Calculations on Co3 Fe5 Ni1 Pd1 [P4mm] with GGA-PBEsol yield a cell length a of 2.691 Å, a lattice constant c of 15.80 Å, a crystallographic density D_x of 9.016 g/cc, a nearest-neighbor distance averaged over all atoms of 2.442 Å and a separation of the closest pair of atoms of 2.390 Å.

With r2SCAN+D3(BJ), we obtain for the As_S defect (next to 2 Mo and 1 W) in Mo1 S8 Ti1 W2 [Pmm2] (1/32 substitution) a cell length a of 3.204 Å, a cell parameter along the b axis of 12.17 Å, a lattice constant c of 5.594 Å, a doped-site bond distance d_avg, averaged over the 3 nearest neighbours of 2.529 Å and a volumetric strain based on volume per atom of 0.241 %.

With r2SCAN+D3(BJ), we obtain for Br2 Ge1 La2 [P-3m1] a cell length a of 4.418 Å and a lattice constant c of 9.881 Å.

Calculations on As2 Nb1 Si2 Zr1 [P4mm] with r²SCAN yield a cell length a of 3.551 Å and a lattice constant c of 8.146 Å.

With r²SCAN, we obtain for the Ge_Co defect in L12 VCo3 (1/24 substitution) a cell length a of 3.489 Å, a doped-site bond distance d_avg, averaged over the 12 nearest neighbours of 2.513 Å and a volumetric strain based on volume per atom of 1.151 %.

Calculations on Cu2 O4 Sn1 Zn1 [Pmm2] with r2SCAN+D3(BJ) yield a cell length a of 5.426 Å, a cell parameter along the b axis of 10.90 Å and a lattice constant c of 4.076 Å.

Calculations on the O_F defect (2-fold site) in Ag1 B1 F5 [P4/n] (dopant: O, 5%) with r²SCAN yield a cell length a of 6.637 Å, a lattice constant c of 3.991 Å, a doped-site bond distance d_avg, averaged over the 2 nearest neighbours of 1.919 Å and a volumetric strain based on volume per atom of -0.650 %.

With r²SCAN, we obtain for ZnO [P3m1] a cell length a of 3.225 Å and a lattice constant c of 13.10 Å.

With r²SCAN, we obtain for NiAs-type AlP a cell length a of 3.594 Å and a lattice constant c of 5.719 Å.

Calculations on CaPd12 [P6/mmm] with r²SCAN yield a cell length a of 5.229 Å and a lattice constant c of 9.032 Å.

Calculations on Al3 Co1 Ni1 Rh1 [P3m1] with GGA-PBEsol yield a cell length a of 4.092 Å and a lattice constant c of 5.027 Å.

With r²SCAN, we obtain for the Ge_N defect in Al2 N1 P1 [P-4m2] (1/8 substitution) a cell length a of 3.551 Å, a lattice constant c of 4.931 Å, a doped-site bond distance d_avg, averaged over the 4 nearest neighbours of 2.471 Å and a volumetric strain based on volume per atom of 5.001 %.

With r2SCAN+rVV10, we obtain for Ge1 Sb4 Se4 [P-3m1] a cell length a of 4.080 Å and a lattice constant c of 16.92 Å.

With r²SCAN, we obtain for Zr3Ti3Sn2Pb [P-62m] a cell length a of 7.533 Å, a lattice constant c of 3.864 Å, a crystallographic density D_x of 7.537 g/cc, a nearest-neighbor distance averaged over all atoms of 2.851 Å and an average nearest-neighbor distance around Ti (CN = 4) of 2.790 Å.

Calculations on Al3 Pd1 Rh2 Zr3 [P-62m] with r²SCAN yield a cell length a of 7.211 Å, a lattice constant c of 3.459 Å, a crystallographic density D_x of 7.109 g/cc, a nearest-neighbor distance averaged over all atoms of 2.663 Å and an average nearest-neighbor distance around Al (CN = 4) of 2.629 Å.

With r²SCAN, we obtain for Ge2 Si6 Ta1 Ti3 [C222] a cell length a of 8.360 Å, a cell parameter along the b axis of 8.606 Å and a lattice constant c of 4.843 Å.

With GGA-PBEsol, we obtain for Fe4 Hf1 Mo1 [F-43m] a cell length a of 6.705 Å.

With r²SCAN, we obtain for the Mn_Mo defect (next to 8 Ta) in Mo4 Ta5 [P-3m1] (1/16 substitution) a cell length a of 4.547 Å, a lattice constant c of 8.373 Å, a doped-site bond distance d_avg, averaged over the 8 nearest neighbours of 2.731 Å and a volumetric strain based on volume per atom of -0.806 %.

Calculations on Hf2Ge [I4/mcm] with r²SCAN yield a cell length a of 6.596 Å, a lattice constant c of 5.294 Å, a crystallographic density D_x of 12.39 g/cc, a nearest-neighbor distance averaged over all atoms of 2.764 Å and a separation of the closest pair of atoms of 2.647 Å. Experimentally, Hf2Ge (I4/mcm) has a = 6.595 Å (polycrystal, powder X-ray diffraction).

With r²SCAN, we obtain for AuCuSn2 [P1] a cell length a of 4.222 Å, a cell parameter along the b axis of 5.343 Å and a lattice constant c of 11.29 Å.

With r²SCAN, we obtain for the Cu_Co defect in Al4 Co1 Ni3 [Pmmm] (1/4 substitution) a cell length a of 2.866 Å, a cell parameter along the b axis of 4.042 Å, a lattice constant c of 8.094 Å, a doped-site bond distance d_avg, averaged over the 8 nearest neighbours of 2.508 Å and a volumetric strain based on volume per atom of 0.842 %.

With r²SCAN, we obtain for a substitutional vanadium impurity at the aluminum site in Ag1 Al1 O2 [P6_3/mmc] (1/8 substitution) a cell length a of 2.902 Å, a doped-site bond distance d_avg, averaged over the 6 nearest neighbours of 1.997 Å and a volumetric strain based on volume per atom of 1.585 %.

With GGA-PBEsol, we obtain for K substituting for Sr in Sr6TiO8 [Fm-3m] (1 in 12) a cell length a of 9.983 Å, a doped-site bond distance d_avg, averaged over the 6 nearest neighbours of 2.614 Å and a volumetric strain based on volume per atom of 0.864 %.

With r²SCAN, we obtain for the C_O defect (next to 2 Sn) in Ba3 O9 Sc1 Sn2 [P-3m1] (1/18 substitution) a cell length a of 5.923 Å, a lattice constant c of 7.133 Å, a doped-site bond distance d_avg, averaged over the 2 nearest neighbours of 2.200 Å and a volumetric strain based on volume per atom of 1.292 %.